Simulation summary

With PBE, we obtain for As2 Be1 Pb1 (space group R3m, no. 160) a mean atomic volume of 24 Å³ per atom. With PBE+U, we obtain for half-Heusler TaFeSb (remark: without LO-TO splitting) a highest Γ-point phonon frequency of 263 1/cm. Calculations on CsCl-type thallium monoiodide with PET-OMat-S (machine-learned potential) yield a mean atomic volume of 39 Å³ per atom. In the lab, it shows a volume of 36.99 Å³/atom (diffraction). Calculations on ilmenite-type MgMnO3 with r2SCAN yield a net magnetic moment μ of 0.0 μB per atom. Calculations on antifluorite Na2Se (space group Fm-3m) (+2% biaxial strain in the (110) plane, other dimensions held) with HSE06@PBE yield a calculated minimum direct band gap of 2.801 eV. With PW91, we obtain for O6 Re1 W1 (space group P4/mmm, no. 123) a near-Fermi-level density of states (DOS, window half-width ≈ 0.4 eV) of 0.162 states/eV per atom. With GFN1-xTB (tight binding), we obtain for Ag (space group Im-3m) a mean atomic volume of 19 Å³ per atom. Experiment gives Ag (Fm-3m) a volume of 16.87 Å³/atom (diffraction). With TPSS, we obtain for ScCoO3 (space group P4mm) (at 3 GPa) (remark: doubtful) a spin polarization around the Fermi energy of -67.06 %. Calculations on simple cubic elemental tin with PBE (remark: doubtful) yield a near-Fermi-level density of states (DOS, window half-width ≈ 0.2 eV) of 0.599 states/eV per atom and a mean Fermi speed of 13.14 10⁵ m/s. With optB88-vdW, we obtain for copper a compression modulus of 140 GPa. Measurements on it find a bulk modulus of 140 GPa (cold-drawn). Calculations on Co2 Fe5 Ni2 Pd1 (space group P4/mmm, no. 123) with PET-OMat-S (machine-learned potential) yield a lowest ω_opt(Γ) (< 0 if imaginary) of 77.19 1/cm. Calculations on rock-salt MgS (space group Fm-3m) (+3% biaxial strain in the (001) plane, other dimensions held) with PBE yield a static dielectric constant ε_0 of 23. As measured, unstrained MgS (rock salt, Fm-3m) has a static permittivity of 11. Calculations on K1 Ni2 Se2 (space group I4/mmm, no. 139) (+1.6% isotropic strain within the (001) plane) with PBEsol yield a lattice parameter a of 3.938 Å, a c lattice constant of 12.52 Å, a ρ of 5.379 g cm⁻³, a mean nearest-neighbour distance of 2.549 Å, a minimum first-shell distance around Se of 2.351 Å and a longest Se bond length in the first coordination shell of 2.351 Å. As measured, unstrained K1 Ni2 Se2 (tetragonal ThCr2Si2-type, I4/mmm) has a = 3.91, c = 13.414 Å (powder, diffraction). With WC, we obtain for La5AlO9 (space group R3) a mean atomic volume of 16 Å³ per atom. Calculations on ordered TaAs0.5P0.5 (space group Pmm2, no. 25) with PBEsol yield a near-Fermi-level density of states (DOS, window half-width ≈ 0.4 eV) of 0.194 states/eV per atom. With PET-OMAD-S (machine-learned potential), we obtain for Hf3 N8 Si3 (space group R-3m, no. 166) a mean atomic volume of 11 Å³ per atom. With r²SCAN+rVV10, we obtain for Hf1 Si1 V1 (space group F-43m, no. 216) a net magnetic moment μ of 1.6 μB per atom. Calculations on S4 Sn1 Zr1 (space group P2/m, no. 10) (-1% strain applied along the [001] axis) with PBE+D3(BJ) yield a strain-induced change in total energy of 0.559 meV atom⁻¹ and a uniaxial tensile stress (negative in compression) of -0.836 GPa. With HSE06@PBE, we obtain for ordered K0.5Li0.5NbSe2 (space group P-3m1, no. 164) (+2% strain applied along the [11-20] axis) a calculated E_g of 1.0 eV. Calculations on beta-NbRu with PBEsol yield a mean atomic volume of 15 Å³ per atom. As measured, it has a volume of 16.14 Å³/atom (diffraction). With PBE, we obtain for Ta1 W2 (space group Fmmm, no. 69) a longest Ta bond length in the first coordination shell of 2.809 Å. Calculations on Ni1 Pd1 (space group R-3m, no. 166) (-1% strain applied along the [11-20] axis) with PBE yield a near-Fermi-level density of states (DOS, window half-width ≈ 0.2 eV) of 1.627 states/eV per atom, a mean Fermi speed of 2.802 10⁵ m/s, a spin polarization around the Fermi energy of -77.48 %, a largest local magnetic moment (spin contribution) of 0.801 Bohr magnetons, a strain-induced change in total energy of 0.856 meV atom⁻¹ and a uniaxial tensile stress (negative in compression) of -1.993 GPa. Calculations on alpha-LiGaO2 (space group R-3m) with PBEsol yield a lowest ω_opt(Γ) (< 0 if imaginary) of 214.4 1/cm, an average ε_∞ of 3.736, a n_∞ (orientational average) of 1.933 and a refractive index difference n_e − n_o of -0.156. Measurements on LiGaO2 (Pna21) find an electronic permittivity of 3.03 (along a, by spectroscopic ellipsometry) and a refractive index of 1.7768 (single crystal, at 500 nm, middle principal value). With rSCAN, we obtain for Al2 C2 Cr2 Hf1 Nb1 (space group P3m1, no. 156) (in the unit cell of NbMoCr2Al2C2) a near-Fermi-level density of states (DOS, window half-width ≈ 0.2 eV) of 0.445 states/eV per atom. With LDA, we obtain for B1 Ga1 P1 Sb1 (space group Pmm2, no. 25) a lowest ω_opt(Γ) (< 0 if imaginary) of 101.6 1/cm. Calculations on Ge5C3 (space group Pmm2) with LDA yield a near-Fermi-level density of states (DOS, window half-width ≈ 0.2 eV) of 0.076 states/eV per atom. Calculations on wurtzite boron nitride with LDA (remark: doubtful: it includes the strain energy of another functional's geometry) yield an E_form of -1.8 eV per atom. Experiment gives it a formation enthalpy of -262 kJ/mol (w-BN (wurtzitic), 298 K, derived from measured w-BN to h-BN transformation enthalpy, differential scanning calorimetry). Calculations on an atomically thin sheet of platinum disulphide (in the unit cell of PtSe2) with PET-OMAD-S+D3(BJ) (machine-learned potential) yield a lowest ω_opt(Γ) (< 0 if imaginary) of 296.2 1/cm. Calculations on Ni1 Te4 V1 (space group P21/m, no. 11) (-2.4% strain applied along the [010] axis) with MACE-MPA-0 (machine-learned potential) yield a strain-induced change in total energy of 1.471 meV atom⁻¹ and a uniaxial tensile stress (negative in compression) of -0.757 GPa. Calculations on an atomically thin sheet of Mo1 S1 Se1 (uniaxial ε = +1.2% along the shortest lattice translation) with PET-OMAD-S (machine-learned potential) yield a lowest ω_opt(Γ) (< 0 if imaginary) of 201.5 1/cm. With PBE, we obtain for MgCdPb2O6 (space group R3) (remark: doubtful: the gap is so narrow that the bands may be inverted) a CBM effective mass of 0.12 m_e. With mBJ, we obtain for rutile nickelous fluoride (remark: doubtful) a hole effective mass (harmonic mean over directions) of 8.001 m_e.